Calculated properties

ordered W0.5Mo0.5S2 (Pmma) by PBE+D3(BJ) -> V/N 17.4 A^3/atom
TaVS5 (Pm), at 1.5 GPa by DFT (LDA) -> V/N 18.8 A^3/atom
Ti2Si3C5 (P3m1), uniaxial [0001] strain of -0.5% by DFT-PBEsol -> V/N 11.3 A^3/atom
ordered TiNCl0.5Br0.5 (Pmm2), (001) biaxial strain, ε = +1.5% by MACE-MPA-0+D3(BJ) (machine-learned potential) -> V/N 17.6 A^3/atom
SrTiO3 (P4mm) by rigid-ion Morse (force field) (remark: doubtful) -> V/N 12.1 A^3/atom; vs experimental value: SrTiO3 (Pm-3m): volume = 11.85 Å³/atom (diffraction)
AuCuI2 (R3m) by DFT-PBEsol -> V/N 29.7 A^3/atom
VMnFe4 (P63mc) by SevenNet-0 (machine-learned potential) -> V/N 11.7 A^3/atom
Ir2Co3 (Immm), -1.5% biaxial strain in the (001) plane by CHGNet 0.3.0 (machine-learned potential) -> V/N 12.2 A^3/atom
Pb6SSe5 (C2/m) by PET-OMat-S (machine-learned potential) -> V/N 29.5 A^3/atom
PbCdS2 (P4/mmm) by DFT-PBE -> V/N 23.9 A^3/atom
lanthanum lutetium oxide (P3m1), at a pressure of 16 GPa by PET-OMat-S (machine-learned potential) -> V/N 13.2 A^3/atom
wurtzite zinc sulphide by DFT-PBEsol -> V/N 19.2 A^3/atom; vs experimental value: volume = 19.81 Å³/atom (diffraction)
SnCdS2 (P-6m2) by rev-vdW-DF2 -> V/N 30.2 A^3/atom
ordered K0.5Na0.5O4I (R-3m) by MACE-MPA-0 (machine-learned potential) -> V/N 19.3 A^3/atom
SnWO5 (Pm) by PET-OMat-S (machine-learned potential) -> V/N 14.2 A^3/atom
NaS (Pm-3m) by DFT (r2SCAN) -> V/N 19.2 A^3/atom; vs experimental value: NaS (R-3m): volume = 26.23 Å³/atom (diffraction)
germania (Pa-3), at a pressure of 8 GPa by PET-OMat-S (machine-learned potential) -> V/N 8.7 A^3/atom; vs experimental value: GeO2 (P42/mnm) at ambient pressure: volume = 9.21 Å³/atom (diffraction)
MnCoSb2As2 (Pm), at 12 GPa by DFT-PBE -> V/N 16.6 A^3/atom
LaAgV2O6 (P4/mmm) by PET-OMat-S (machine-learned potential) -> V/N 11.8 A^3/atom
ZnSn3O4 (P4mm) by rVV10 -> V/N 18.1 A^3/atom
Sr3O2S (P-3m1) by MACE-MPA-0 (machine-learned potential) -> V/N 20.7 A^3/atom
ordered Ba0.75Ca0.25MnF4 (Cm) by PBE+U -> V/N 16.2 A^3/atom
rhombohedral aluminium fluoride by optB88-vdW -> V/N 10.7 A^3/atom; vs experimental value: volume = 10.90 Å³/atom (diffraction)
stannite copper manganese tin sulfide by DFT (LDA) -> V/N 19.0 A^3/atom
Pb3Se2Te (C2/m), (001) biaxial strain, ε = +2% by PET-OMat-S (machine-learned potential) -> V/N 32.4 A^3/atom
NbP (P-6m2), -1.5% biaxial strain in the (0001) plane by DFT-PBEsol -> V/N 15.3 A^3/atom
indium (I4/mmm) by PBE+D3(BJ) -> V/N 26.1 A^3/atom; vs experimental value: volume = 26.14 Å³/atom (diffraction)
Sb4S3Te3 (C2/m), -2.4% uniaxial strain along [001] by PBE+D3(BJ) -> V/N 28.0 A^3/atom
Hg4TeSe3 (P-43m), +1% biaxial strain in the (001) plane by Stillinger-Weber (force field) -> V/N 29.7 A^3/atom
TaW (Cmmm), uniaxial [001] strain of -2.25% by DFT-PBE -> V/N 16.9 A^3/atom
zinc germanium nitride (P3m1) by PET-MAD-S 1.6+D3(BJ) (machine-learned potential) -> V/N 11.4 A^3/atom; vs experimental value: ZnGeN2 (Pna21): volume = 11.40 Å³/atom (diffraction)
Ag5CuIn2 (Pmm2) by DFT-PBE -> V/N 18.3 A^3/atom